When cubic SrSnO₃ is calculated with r²SCAN (remark: doubtful: it includes the strain energy of another functional's geometry), the enthalpy of formation is -2.5 eV per atom.
We ran PW91 on CdHg4Se5 (I-4m2) (remark: doubtful: it includes the strain energy of another functional's geometry) and found that its enthalpy of formation is -0.3 eV per atom.
Measurements on unstrained SiC (3C, F-43m) find a band gap of 2.36 eV (approximate). When β-SiC (-1% biaxial strain in the (001) plane) is calculated with GGA-PBEsol, the calculated bandgap is 1.1 eV.
We ran DFT-LDA on YCu (Pm-3m) and found that its volume per atom is 19 Å^3/atom.
We ran mBJ on rhombohedral BiScO₃ (R3c) (-1% biaxial strain in the (0001) plane) (remark: doubtful) and found that its m_h* (harmonic average over directions) is 2.109 m0.
We ran GGA-PBE on tetragonal MgTi₁₁Si₈ (P4/m) (+1.6% biaxial strain in the (001) plane) and found that its mean density of states in a window of roughly ±0.4 eV centred on E_F is 0.746 states/eV per atom, its strain energy is 5.178 meV/atom and its average in-plane stress (tensile positive) is 3.649 GPa.
In the lab, unstrained CdSe (P63mc) shows a band gap of 1.73 eV (bulk). When hexagonal CdSe (-1% uniaxial strain along [0001]) is calculated with GGA-PBE, the calculated minimum direct energy gap is 0.552 eV.
When hexagonal WS₂ (P6₃/mmc) (+2% uniaxial strain along [11-20]) is calculated with GGA-PBE (remark: doubtful: it includes the strain energy of another functional's geometry), the strain energy is -0.450 meV/atom.
When SbIn2Bi3 (P-6m2) (+3% biaxial strain in the (10-10) plane, other dimensions held) is calculated with GGA-PBE, the average in-plane stress (tensile positive) is 2.215 GPa.
When orthorhombic CSi₇ (Amm2) (-0.5% uniaxial strain along [010]) is calculated with GGA-PBEsol, the mean density of states in a window of roughly ±0.2 eV centred on E_F is 0.108 states/eV per atom, the strain energy is 0.237 meV/atom and the uniaxial tensile stress (negative in compression) is -0.893 GPa.
We ran GGA-PBE on hexagonal IrCo₃ (P-6m2) and found that its volume per atom is 12 Å^3/atom.
When tetragonal MoAl₂ (I4/mmm) is calculated with MACE-MPA-0 (machine-learned potential) (remark: doubtful: the cell is unstable against strain in DFT), the elastic tensor component C11 is 103.2 GPa, the elastic tensor component C12 is 192.4 GPa, the elastic tensor component C13 is 114.7 GPa, the elastic tensor component C33 is 246.0 GPa and the elastic tensor component C44 is 83.17 GPa.
We ran SevenNet-l3i5 (machine-learned potential) on W3MoCrN5 (P3m1) and found that its elastic tensor component C44 is 32.87 GPa, its Poisson's ratio (Hill) is 0.401, its aggregate compressional wave velocity V_P is 5.975 km s⁻¹, its aggregate shear-wave velocity V_S is 2.425 km s⁻¹ and its θ_D from the mean sound velocity is 378.1 K.
When tetragonal Na₂HgO₂ (I4/mmm) (+0.8% biaxial strain in the (001) plane) is calculated with DFT-LDA, the electron effective mass is 0.60 m0.
We ran GGA-PBE on cubic In₂Pb (Fd-3m) and found that its mean density of states in a window of roughly ±0.2 eV centred on E_F is 0.504 states/eV per atom.
When monoclinic TaSi₃C₂Ge₂ (Pm) (+1.6% uniaxial strain along [100]) is calculated with GGA-PBE, the mean density of states in a window of roughly ±0.2 eV centred on E_F is 0.180 states/eV per atom.
We ran SevenNet-l3i5 (machine-learned potential) on trigonal LiGaS₂ (P3m1) and found that its enthalpy of formation is -0.7 eV per atom.
When rhombohedral InGaSe₃ (R32) is calculated with r²SCAN, the K_0 is 70 GPa.
We ran GGA-PBEsol on orthorhombic GeZrCSn (Pmm2) and found that its enthalpy of formation is 0.3 eV per atom.
We ran PET-OMAD-S (machine-learned potential) on cubic Ba₂PSbS₆ (Fm-3m) and found that its volume per atom is 23 Å^3/atom.
In the lab, unstrained BaTiO3 (cubic perovskite, Pm-3m) shows a bulk modulus of 200 GPa. When cubic BaTiO₃ (Pm-3m) (on the lattice of PbTiO3) is calculated with PET-MAD-S 1.6 (machine-learned potential), the K_0 is 203 GPa.
Experiment gives NiCl2 (R-3m) an ordered moment of 2.11 μB (for Ni). We ran HSE on CdCl2-type NiCl2 (R-3m) and found that its largest local spin magnetic moment μ_spin is 1.633 μB.
When tetragonal MgGa₂O₄ (I4/mmm) is calculated with GGA-PBE, the enthalpy of formation is -1.3 eV per atom.
We ran GGA-PBE on monoclinic Co₂ZnO₃ (C2/m) (no spin) and found that its mean density of states in a window of roughly ±0.4 eV centred on E_F is 0.997 states/eV per atom and its relative energy (reference: run with ferromagnetic initial moments) is 441.3 meV per Co atom.